Simulation summary

We ran r²SCAN on InTaSe2 in No. 187 (remark: without LO-TO splitting) and found that its highest Γ-point phonon frequency is 283 cm⁻¹.

We ran r2SCAN+rVV10 on RhS2Br12 in No. 166 (remark: has imaginary modes; without LO-TO splitting) and found that its highest Γ-point phonon frequency is 310 cm⁻¹.

In the lab, Co2TiO4 (alloy, Fd-3m) shows a highest zone-centre phonon of 701.8 cm⁻¹ (Raman). When inverse spinel dicobalt titanate in No. 74 is calculated with r2SCAN+U (remark: without LO-TO splitting), the highest Γ-point phonon frequency is 680 cm⁻¹.

When Sr3P3N7 in No. 13 is calculated with r²SCAN (remark: without LO-TO splitting), the highest Γ-point phonon frequency is 1105 cm⁻¹.

In the lab, MoF5 (C2/m) shows a highest zone-centre phonon of 762 cm⁻¹ (powder, 298 K, infrared spectroscopy). We ran r2SCAN+U+rVV10 on molybdenum(V) fluoride in No. 57 (remark: without LO-TO splitting) and found that its highest Γ-point phonon frequency is 764 cm⁻¹.

When CdGaSbTe in No. 160 is calculated with r2SCAN+rVV10 (remark: without LO-TO splitting), the highest Γ-point phonon frequency is 211 cm⁻¹.

We ran r²SCAN on scandium sesquiselenide in No. 15 (remark: without LO-TO splitting) and found that its highest Γ-point phonon frequency is 310 cm⁻¹.

In the lab, SrCO3 (Pnma) shows a highest zone-centre phonon of 1546 cm⁻¹ (298 K, Raman spectroscopy). When SrCO3 in P21/m is calculated with r²SCAN (remark: without LO-TO splitting), the highest Γ-point phonon frequency is 1470 cm⁻¹.

When BaFe4Sb2O12 in I4/m is calculated with r2SCAN+U (remark: without LO-TO splitting), the highest Γ-point phonon frequency is 757 cm⁻¹.

When jimboite (manganese orthoborate) is calculated with r2SCAN+U (remark: without LO-TO splitting), the highest Γ-point phonon frequency is 1276 cm⁻¹.

We ran r²SCAN on RuO(PO4) in No. 15 (remark: without LO-TO splitting) and found that its highest Γ-point phonon frequency is 1080 cm⁻¹.

We ran r2SCAN+U on Cr3BO6 in No. 62 (remark: without LO-TO splitting) and found that its highest Γ-point phonon frequency is 1016 cm⁻¹.

When Sr2BiCoO6 in No. 87 is calculated with r2SCAN+U (remark: has imaginary modes; without LO-TO splitting), the highest Γ-point phonon frequency is 657 cm⁻¹.

We ran r²SCAN on Ti7MoN8 in No. 225 (remark: has imaginary modes; without LO-TO splitting) and found that its highest Γ-point phonon frequency is 622 cm⁻¹.

When CaCrOTe2 in No. 12 is calculated with r²SCAN (remark: has imaginary modes; without LO-TO splitting), the highest Γ-point phonon frequency is 513 cm⁻¹.

When TiC2N6H12F6 in C2/m is calculated with r2SCAN+rVV10 (remark: without LO-TO splitting), the highest Γ-point phonon frequency is 3561 cm⁻¹.

When Er2(C2O4)(HPO3)2·4H2O in No. 2 is calculated with r²SCAN (remark: without LO-TO splitting), the highest Γ-point phonon frequency is 3688 cm⁻¹.

We ran r2SCAN+rVV10 on CdAlSbTe in No. 160 (remark: without LO-TO splitting) and found that its highest Γ-point phonon frequency is 305 cm⁻¹.

We ran r²SCAN on BaSrHfSnO6 in No. 216 (remark: has imaginary modes; without LO-TO splitting) and found that its highest Γ-point phonon frequency is 816 cm⁻¹.

When ReBe22 in No. 227 is calculated with r²SCAN (remark: without LO-TO splitting), the highest Γ-point phonon frequency is 921 cm⁻¹.

Experimentally, GaGeTe (R-3m) has a highest zone-centre phonon of 296 cm⁻¹ (alpha, trigonal layered, 300 K, Raman scattering). We ran r2SCAN+rVV10 on gallium germanium telluride in No. 166 (remark: without LO-TO splitting) and found that its highest Γ-point phonon frequency is 297 cm⁻¹.

We ran r²SCAN on epsilon-VO(PO4) in Cc (remark: without LO-TO splitting) and found that its highest Γ-point phonon frequency is 1160 cm⁻¹.

When Sr2AlVO6 in No. 225 is calculated with r²SCAN (remark: without LO-TO splitting), the highest Γ-point phonon frequency is 813 cm⁻¹.

We ran r²SCAN on MgTiNi2Bi2 in No. 122 (remark: without LO-TO splitting) and found that its highest Γ-point phonon frequency is 249 cm⁻¹.